Formula; Space group; System; lab value; Functional; Atomic volume [A^3/atom]
RbAlSiS₄; I222; -; -; PBEsol; 27.2
Cd2Pb; Fm-3m; -; -; r2SCAN; 29.0
NaNb₂S₄; P2/m; -; -; r2SCAN+rVV10; 20.1
gallium(III) sulfide; C222₁; NSP calculation; Ga2S3 (Cc): volume = 21.34 Å³/atom (294 K, diffraction); r2SCAN+rVV10; 21.1
Y₂ZnO₄; I4/mmm; -; -; r2SCAN; 12.6
Li₂ZnSiS₄; Pmn2₁; -; -; r2SCAN; 19.3
Tl₅Se₂I; I4/mcm; -; -; PBE; 34.7
Mo6Mn; R-3; -; -; r2SCAN; 15.3
BaHg2CdZn; P4/nmm; -; -; r2SCAN; 26.8
CaNi₂GeP; I4mm; -; -; r2SCAN; 15.2
La₃Ge₃Br₂; C2/m; -; volume = 27.17 Å³/atom (diffraction); r2SCAN+rVV10; 27.2
TiCuBe₂; R3̄m; -; -; r2SCAN; 11.2
TaSiC2; P3m1; -; -; r2SCAN+rVV10; 10.9
Pb(OH)Cl; Pnma; -; volume = 17.33 Å³/atom (diffraction); r2SCAN; 17.6
BaZn₂P₂; P3̄m1; -; BaZn2P2 (I4/mmm): volume = 21.37 Å³/atom (diffraction); r2SCAN; 22.1
Ca₄AsCl₅; Cmmm; -; -; r2SCAN; 27.7